Computed values

| Crystal | Symmetry | System | experimental value | Method | Remark | Result |
|---|---|---|---|---|---|---|
| In3CuSn | Cm | - | - | r2SCAN | doubtful: the k-mesh, or the interpolation on it, may be too coarse | average DOS within approximately ±0.2 eV of the Fermi level 0.356 states/eV per atom |
| cubic perovskite CaRuO3 | - | - | - | PBE | - | ρ 5.228 g cm⁻³; average nearest-neighbor distance 2.121 Å; unit-cell parameter a 3.917 Å; average nearest-neighbor distance at the 6-coordinate Ru site 1.958 Å |
| InGaS2 | P-6m2 | - | - | PET-OMAD-S (machine-learned potential) | doubtful: it includes the strain energy of another functional's geometry | ΔEf -0.6 eV per atom |
| NaAuH2O2 | Pm | keeping the NaAgH2O2 lattice | - | PBE+D4 | - | average DOS within approximately ±0.2 eV of the Fermi level 0.121 states/eV per atom |
| WGeSi | I4mm | +1.5% biaxial strain parallel to (001) | - | PBEsol | - | average DOS within approximately ±0.2 eV of the Fermi level 0.136 states/eV per atom; energy difference ΔE with respect to the unstrained lattice 9.289 meV/atom; average in-plane stress (tensile positive) 6.808 GPa; mean magnitude of the group velocity on the Fermi surface 4.619 10⁵ m/s |
| TeSe | C2 | C2-ordered, unlike-pair fraction 100% | - | PBEsol | - | unit-cell parameter a 13.28 Å; length of lattice vector b 4.159 Å; cell length c 7.232 Å; ρ 6.140 g cm⁻³; average nearest-neighbor distance 2.669 Å; lattice angle β of the conventional cell 123.0 ° |
| B1 AgCl | - | under uniaxial strain of +3% in the [001] direction | unstrained AgCl (Fm-3m): volume = 21.33 Å³/atom (diffraction) | r2SCAN | - | volume per atom 22 Å³ per atom |
| Rb2Pd3Se4 | Fddd | +0.75% biaxial strain parallel to (001) | - | PBEsol | - | volume per atom 26 Å³ per atom |
| Li7Ag2N3 | R-3m | - | - | GW (G0W0 from PBE) | - | computed minimum direct band gap 1.516 eV |
| ZrSnSSe3 | P3m1 | -2.4% biaxial strain parallel to (0001) | - | r2SCAN+rVV10 | - | CBM effective mass 0.42 m0 |
| Al2PAs | R3m | +1.5% biaxial strain parallel to (11-20) | - | PBEsol | - | lowest zone-center optical phonon frequency (negative if imaginary) 88.03 cm^-1 |
| WFe2B3 | Cmcm | - | - | LDA | doubtful: it includes the strain energy of another functional's geometry | energy relative to the Amm2 ordering -27.16 meV/atom |